Calculated properties

Task: estimate the GW (G₀W₀@r²SCAN) result for rhombohedral H₅KRb₄ [No. 166].
Answer: calculated smallest direct gap 5.466 eV

In the lab, unstrained GaN (zincblende, F-43m) shows a band gap of 3.3 eV (extrapolated to 0 K).
Q: What does r²SCAN give for zinc-blende gallium nitride [No. 216] (+3.6% shear strain between [110] and [001])?
A: The calculated smallest direct gap is 1.979 eV.

Q: What does mTASK give for LaInSe2 [R3m] (on the lattice of YInSe2)?
A: The calculated smallest direct gap is 2.164 eV.

Experiment gives Ba2BiO6Ta (R-3) a band gap of 3.2 eV (film, 40 nm, optical absorption).
Task: estimate the LDA result for monoclinic Ba₂BiO₆Ta (+1% biaxial strain in the (100) plane).
Answer: calculated smallest direct gap 2.401 eV

Q: What does GLLB-SC give for spinel zinc gallate (at 3 GPa)?
A: The calculated smallest direct gap is 4.930 eV.

Q: What does HSE06 give for hexagonal Mg₃O₄Zn [No. 187]?
A: The calculated smallest direct gap is 4.491 eV.

Q: What does GW (G₀W₀@HSE06) give for tetragonal InN₃Sc₂ [No. 139] (+0.75% biaxial strain in the (001) plane)?
A: The calculated smallest direct gap is 1.728 eV.

Task: estimate the LDA result for SiF4 [I-43m] (at 4 GPa).
Answer: calculated smallest direct gap 8.400 eV

Task: estimate the LC-ωPBE result for hexagonal AsClTe [No. 186].
Answer: calculated smallest direct gap 5.660 eV

Task: estimate the rev-vdW-DF2 result for tetragonal AgFPbTe [No. 129].
Answer: calculated smallest direct gap 1.379 eV

Experimentally, As2Se3 (phase not stated) has a smallest direct gap of 2.2 eV (single crystal, optical absorption and photoconduction).
Task: estimate the HSE06+D3(BJ) result for monoclinic arsenic triselenide (As₂Se₃) [No. 12].
Answer: calculated smallest direct gap 1.036 eV

Q: What does HSE06 give for Rb2TeO4 [I4/mmm]?
A: The calculated smallest direct gap is 3.670 eV.

Task: estimate the MS-B86bl result for monoclinic Pb₄SSe₂Te [No. 8].
Answer: calculated smallest direct gap 0.612 eV

Task: estimate the DD-r²SCANH result for triclinic Ge₄P₄Ru [No. 1] (+3% biaxial strain in the (001) plane, other dimensions held).
Answer: calculated smallest direct gap 1.561 eV

Q: What does HSE06 give for Ruddlesden-Popper strontium orthotitanate [No. 139]?
A: The calculated smallest direct gap is 3.744 eV.

Q: What does HSE06+D3 give for orthorhombic nitrous oxide (N₂O) [No. 62] (at 2 GPa)?
A: The calculated smallest direct gap is 7.564 eV.

Q: What does DD-RSH-CAM give for cubic germanium tetrafluoride (GeF₄) [No. 217] (at 1 GPa)?
A: The calculated smallest direct gap is 13.67 eV.

Q: What does r²SCAN give for trigonal Br₆InMgRb [No. 149] (on the lattice of RbCdInBr6)?
A: The calculated smallest direct gap is 3.354 eV.

Q: What does r²SCAN give for In2GaP3 [I-4m2] (at 8 GPa)?
A: The calculated smallest direct gap is 1.661 eV.

Experimentally, Bi2OS2 (P4/nmm) has a band gap of 0.99 eV (tetragonal layered, CeOBiS2 type, powder, diffuse reflectance).
Task: estimate the HSE12+SOC result for tetragonal Bi₂OS₂ [No. 129].
Answer: calculated smallest direct gap 0.685 eV

Q: What does HSE06 give for tetragonal strontium orthosilicate (Sr₂SiO₄) [No. 139]?
A: The calculated smallest direct gap is 6.261 eV.

Task: estimate the LDA result for rhombohedral CaIn₂O₆Sn [No. 146] (-0.75% biaxial strain in the (10-10) plane).
Answer: calculated smallest direct gap 1.874 eV

Q: What does PBE0 give for KRbH2F4 [I422]?
A: The calculated smallest direct gap is 9.776 eV.

Task: estimate the LDA result for CsRbTeF6 [P3] (+0.5% biaxial strain in the (0001) plane).
Answer: calculated smallest direct gap 4.177 eV

Task: estimate the r²SCAN+D3(BJ)-ATM result for hexagonal BBaFO₃Zn [No. 174].
Answer: calculated smallest direct gap 4.847 eV

Task: estimate the LDA result for trigonal calcium perrhenate (CaRe₂O₈) [No. 164] (on the lattice of CaMn2O8).
Answer: calculated smallest direct gap 3.688 eV

Task: estimate the r²SCAN result for rhombohedral BaSrTe₂ [No. 160] (on the lattice of BaCaTe2).
Answer: calculated smallest direct gap 2.490 eV

Experiment gives HfSe2 (1T, P-3m1) a smallest direct gap of 2.02 eV (reflectivity).
Task: estimate the HSE06 result for monoclinic hafnium diselenide (HfSe₂) [No. 14].
Answer: calculated smallest direct gap 1.642 eV

Q: What does r²SCAN+rVV10 give for trigonal Ba₃O₂P₂Se₆ [No. 164]?
A: The calculated smallest direct gap is 1.315 eV.

Task: estimate the LDA result for rhombohedral Br₆K₂LaRb [No. 146].
Answer: calculated smallest direct gap 4.272 eV

Q: What does HSE06 give for orthorhombic potassium auride (KAu) [No. 63]?
A: The calculated smallest direct gap is 0.315 eV.

Experiment gives unstrained ScNbO4 (monoclinic wolframite-type, P2/c) a band gap of 4.8 eV (powder, UV-vis diffuse reflectance).
Q: What does DSH give for monoclinic scandium niobate (ScNbO₄) [No. 12] (+0.8% biaxial strain in the (001) plane)?
A: The calculated smallest direct gap is 6.730 eV.